Y5Si3 (P63/mcm) | DFT-PBEsol | heat of formation -0.77 eV atom⁻¹
NaCl-type sodium bromide | rev-vdW-DF2 | heat of formation -1.62 eV atom⁻¹; vs expt.: formation enthalpy -361 kJ/mol (compiled standard enthalpy)